DFT results

Compound  Space group  Case  lab value  Functional  Remark  Result
K2Ca(CO3)2  R-3m  -  a = 5.38, c = 18.12 Å (diffraction)  HSE06  -  lattice parameter a 5.382 Å; unit cell dimension c 18.462 Å
cubic Ni3Si (trinickel silicide)  Pm-3m  -  formation enthalpy = -149 kJ/mol (298 K)  PBE  -  ΔEf -0.5 eV atom⁻¹
cerussite (lead carbonate)  -  -  formation enthalpy = -700 kJ/mol (cerussite, 298 K)  HSEsol  -  ΔEf -1.4 eV atom⁻¹
B4C  Cm  -  -  PBE+D3  -  lattice parameter a 8.720 Å; unit-cell parameter b 5.572 Å; unit cell dimension c 5.022 Å; crystallographic angle β 118.74 °
layered perovskite distrontium ruthenate  -  -  volume = 13.64 Å³/atom (diffraction)  rev-vdW-DF2  -  atomic volume 14 Å³/atom
orthorhombic bismuth(III) sulfide  -  -  volume = 25.35 Å³/atom (diffraction)  r2SCANh  -  atomic volume 26 Å³/atom
cubic Ni2NbAl  Fm-3m  -  -  RPBE  -  ΔEf -0.4 eV atom⁻¹
ICl  P21/c  -  formation enthalpy = -8.44 kcal/mol (α, 298 K)  revPBE  it relaxed far from the starting structure  ΔEf -0.2 eV atom⁻¹
orthorhombic DyFeO3 (dysprosium orthoferrite)  Pnma  -  volume = 11.31 Å³/atom (293 K, diffraction)  HSEsol  -  atomic volume 11 Å³/atom
cubic calcium zirconate  -  -  a = 4.02 Å (diffraction)  optB88-vdW  -  lattice parameter a 4.121 Å
FeSb2O4  P42/mbc  -  -  r2SCAN0  -  calculated smallest valence-to-conduction band separation at the same k-point 2.91 eV
FeSi-type PdGa  -  -  a = 4.896 Å (cubic P2_13, single crystal, single-crystal X-ray diffraction)  BEEF-vdW  -  lattice parameter a 5.006 Å
MgZn2-type HfMn2  -  -  volume = 14.79 Å³/atom (diffraction)  PBE+D3  -  atomic volume 14 Å³/atom
B2 cesium iodide  -  -  longitudinal speed of sound = 2.225 km/s (CsCl type, 286 K, Hill average of single-crystal elastic constants, ultrasonic pulse), transverse speed of sound = 1.276 km/s (CsCl type, 286 K, Hill average of single-crystal elastic constants, ultrasonic pulse), Debye temperature = 127 K  PBE  -  longitudinal acoustic velocity (vL) 2.01 km/s; vT 1.14 km/s; Debye temperature 100 K
olivine-type beryllium aluminate  -  -  -  BLYP  -  single-crystal elastic constant C33 476 GPa; single-crystal elastic constant C44 131 GPa; single-crystal elastic constant C66 119 GPa
IrSi3  P63mc  -  a = 4.35, c = 6.63 Å (hexagonal)  BEEF-vdW  -  lattice parameter a 4.769 Å; unit cell dimension c 6.443 Å
cubic cobalt diselenide  -  -  Debye temperature = 345 K (calorimetric, low-temperature specific heat)  LDA  -  longitudinal acoustic velocity (vL) 5.70 km/s; vT 3.31 km/s; Debye temperature 439 K
olivine-type lithium nickel phosphate  -  -  optical gap = 5.1 eV (powder, main absorption edge in diffuse reflectance)  r2SCAN+rVV10  -  calculated bandgap energy 3.0 eV
tetragonal Na3WO4Cl  P4/nmm  -  -  PBE+D3  D3 may have made this false  ΔEf -2.1 eV atom⁻¹
Nowotny–Juza LiCdP  -  -  a = 6.089 Å (powder X-ray diffraction)  PBEsol  -  lattice parameter a 6.034 Å
cubic LiI (lithium iodide)  Fm-3m  -  static permittivity = 16.85  HSEsol  -  static dielectric constant ε0 16
CaO (quicklime)  -  r2SCAN-optimized structure  smallest direct gap = 6.88 eV (NaCl structure, 2 K, at X)  LC-ωPBE  -  calculated smallest valence-to-conduction band separation at the same k-point 11.34 eV
marcasite-type RuSb2  Pnnm  -  formation enthalpy = -50.39 kJ/mol (powder, high-temperature direct synthesis calorimetry)  BLYP  -  ΔEf -0.1 eV atom⁻¹
trigonal FeI2 (iron(II) iodide)  P-3m1  -  -  RPBE  in its own antiferromagnetic order  net magnetization 0.0 μB/atom